| Crystal | Symmetry | Case | Functional | Remark | Formation energy [eV per atom] | measured |
|---|---|---|---|---|---|---|
| Cs2Pb2Cl3Br3 | P-4m2 | - | PET-OMAD-S (machine-learned potential) | - | -1.46 | - |
| tetragonal La₂Pd₂Bi | P4/mbm | - | DFT (PBEsol) | - | -0.89 | - |
| trigonal In₃B₅N₈ | P3m1 | - | r2SCAN+D3(BJ) | - | 0.12 | - |
| monoclinic ordered Hf₀.₁₂₅Zr₀.₇₅Ti₀.₁₂₅N | P2/m | - | r2SCAN meta-GGA | - | -1.97 | - |
| cubic ordered Cd₀.₂₅Hg₀.₇₅Te | P4̄3m | - | DFT (PBEsol) | - | -0.20 | - |
| monoclinic InCuO | C2/c | - | DFT (PBEsol) | - | -0.46 | - |
| hexagonal NbMo₃N₄ | P6̄m2 | ordering with P6̄m2 symmetry, 6% of pairs unlike | PET-MAD-S 1.6 (machine-learned potential) | - | -0.67 | - |
| ZrWSi4 | F222 | - | DFT (PBEsol) | - | -0.48 | - |
| ordered InSe₀.₅S₀.₅ | - | ultrathin sheet | DFT-LDA | - | -0.50 | - |
| hexagonal TaSTe | P6̄m2 | - | SevenNet-0 (machine-learned potential) | doubtful: it includes the strain energy of another functional's geometry | -0.71 | - |
| hexagonal ordered ZrSe₀.₅Te₁.₅ | P6̄m2 | ordering with P3m1 symmetry, 15% of pairs unlike | PET-OMat-S (machine-learned potential) | doubtful: it includes the strain energy of another functional's geometry | -0.87 | - |
| monoclinic ordered Co₂Ti₀.₅Zr₀.₅Si₂ | C2/m | - | MACE-MPA-0 (machine-learned potential) | - | -0.73 | - |
| trigonal ordered AlTe₀.₅Se₀.₂₅S₀.₂₅ | P3m1 | - | PBEsol+D3 | doubtful: it includes the strain energy of another functional's geometry | -0.48 | - |
| hexagonal Mg₁₄AgSb | P6̄m2 | - | r2SCAN meta-GGA | - | -0.05 | - |
| hexagonal Ag₃Li₃Ga₂ | P6̄m2 | - | rev-vdW-DF2 | doubtful: it includes the strain energy of another functional's geometry | -0.18 | - |
| trigonal BaSr₂Ti₃O₉ | P3̄m1 | - | r2SCAN meta-GGA | - | -3.48 | - |
| Pb2SnTiS6 | Amm2 | - | DFT (PBEsol) | - | -0.57 | - |
| orthorhombic YAl₃B₄N₈ | Pmm2 | - | DFT-LDA | doubtful: it includes the strain energy of another functional's geometry | -0.87 | - |
| tetragonal Sr₂ZrRuO₆ | P4/mmm | - | r2SCAN+rVV10 | not the ground state; doubtful: it includes the strain energy of another functional's geometry | -2.87 | - |
| ZrPt3Se5Te3 | P3m1 | - | PET-OMAD-S (machine-learned potential) | doubtful: it includes the strain energy of another functional's geometry | -0.60 | - |
| monoclinic BeHgZn₂Te₄ | C2 | - | PET-OMat-S+D3(BJ) (machine-learned potential) | - | -0.26 | - |
| orthorhombic TiGeSi | F222 | - | DFT (PBE) | doubtful: it includes the strain energy of another functional's geometry | -0.46 | - |
| monoclinic GeSi₅ | C2/m | - | PET-OMat-S (machine-learned potential) | - | 0.01 | - |
| orthorhombic LaFeO₃ | Imma | - | DFT (PBEsol) | - | -2.51 | LaFeO3 (Pnma): formation enthalpy = -2.801 eV/atom (compiled experimental thermochemistry) |